Computed values

zinc-blende CdTe (F-43m) by GGA-PBEsol -> volume 34.4 Å³ per atom [experiment: volume 34.01 Å³/atom (diffraction)]
calcite CaCO3 (R-3c) by PET-OMAD-S (machine-learned potential) -> volume 12.1 Å³ per atom [experiment: volume 12.25 Å³/atom (295 K, diffraction)]
ferroelectric LiNbO3 (R3c) by GGA-PBEsol -> volume 10.5 Å³ per atom [experiment: volume 10.61 Å³/atom (293 K, diffraction)]
AlBNP (P3m1), -0.5% strain applied along the [1-100] axis by GGA-PBEsol -> volume 11.4 Å³ per atom
niobium vanadium boride NbVB (P3m1) by SCAN -> volume 13.0 Å³ per atom
W-Ta-Al compound WTaAl2 (P4/mmm) by PET-OMAD-S (machine-learned potential) -> volume 15.7 Å³ per atom
body-centered cubic Mo by GGA-PBEsol -> volume 15.4 Å³ per atom [experiment: volume 15.57 Å³/atom (diffraction)]
lithium silver bromide Li3AgBr4 (Pm-3m) by PET-OMAD-S (machine-learned potential) -> volume 21.2 Å³ per atom
cubic SrF2 (Fm-3m), -1.2% biaxial strain in the (001) plane by GGA-PBEsol -> volume 15.8 Å³ per atom [experiment: unstrained SrF2 (Fm-3m): volume 15.54 Å³/atom (diffraction)]
TiAl (P-3m1) by r²SCAN -> volume 16.7 Å³ per atom
rutile-type SiO2, -2% strain applied along the [110] axis by non-SCC DFTB (tight binding) -> volume 7.4 Å³ per atom [experiment: unstrained SiO2 (P42/mnm): volume 7.77 Å³/atom (diffraction)]
YB6 (Pm-3m) by GGA-PBE -> volume 9.8 Å³ per atom
A15 Nb3Sn (Pm-3n) by r²SCAN -> volume 18.6 Å³ per atom [experiment: volume 18.42 Å³/atom (diffraction)]
Ir-Cu-Ga compound IrCuGa2 (P4/mmm) by r2SCAN+SOC -> volume 13.6 Å³ per atom
Mo-Rh-Al compound Mo2RhAl5 (P4/mmm) by PET-OMat-S (machine-learned potential) -> volume 15.1 Å³ per atom
GeSi3 (P3m1), +1.6% biaxial strain in the (0001) plane by r²SCAN -> volume 21.3 Å³ per atom
L21 ScPd2Al by LDA -> volume 15.2 Å³ per atom
rock-salt ScP (Fm-3m) by LDA -> volume 17.7 Å³ per atom [experiment: volume 18.74 Å³/atom (diffraction)]
CaF2-type CoSi2, -0.75% strain applied along the [001] axis by r²SCAN -> volume 12.5 Å³ per atom [experiment: unstrained CoSi2 (Fm-3m): volume 12.87 Å³/atom (diffraction)]
cubic Laves phase LaNi2 by PET-OMAD-S (machine-learned potential) -> volume 15.8 Å³ per atom [experiment: volume 16.80 Å³/atom (diffraction)]
breithauptite (NiSb) (P63/mmc), at 5 GPa by GGA-PBEsol -> volume 16.2 Å³ per atom [experiment: NiSb (P63/mmc) at ambient pressure: volume 17.28 Å³/atom (diffraction)]
indium iodide InI (P6_3/mmc) by MACE-MPA-0 (machine-learned potential) (remark: doubtful: it relaxed to a cell whose proportions differ from the given one's by over 8%) -> volume 44.3 Å³ per atom [experiment: InI (Cmcm): volume 37.35 Å³/atom (diffraction)]
rock-salt CaSe (Fm-3m), -1% biaxial strain parallel to (001) by PBE+D3 -> volume 25.5 Å³ per atom
Ni-Pb compound Ni3Pb (Pm-3m) by GGA-PBEsol -> volume 13.2 Å³ per atom
B2 VRu (Pm-3m) by PBE+SOC -> volume 13.5 Å³ per atom [experiment: volume 13.37 Å³/atom (diffraction)]
indium aluminum oxide InAlO3 (R3m), +1.2% biaxial strain parallel to (0001) by PW91 -> volume 11.5 Å³ per atom
PtCu2 (P-3m1) by EAM (force field) -> volume 12.4 Å³ per atom
Pt-Rh compound PtRh (P-3m1) by PET-MAD-S 1.6 (machine-learned potential) -> volume 14.7 Å³ per atom
CaGa (Cmcm) by PET-OMat-S (machine-learned potential) -> volume 26.3 Å³ per atom
3C-SiC (F-43m) by RPBE -> volume 10.6 Å³ per atom [experiment: volume 10.35 Å³/atom (diffraction)]
antifluorite K2S, under 6 GPa pressure by PBEsol+D3(BJ) -> volume 26.0 Å³ per atom [experiment: K2S (Fm-3m) at ambient pressure: volume 33.65 Å³/atom (diffraction)]
CdO (Fm-3m) by r²SCAN -> volume 13.2 Å³ per atom [experiment: volume 12.95 Å³/atom (diffraction)]